Benchmark for C6H16Ag2Cl4N2 (P21/c)

### Volume
| source | value | notes |
|---|---|---|
| lab | 11.20 Å³/atom | 293 K, diffraction |
| r2SCAN+rVV10 | 10.62 Å³/atom | calculated |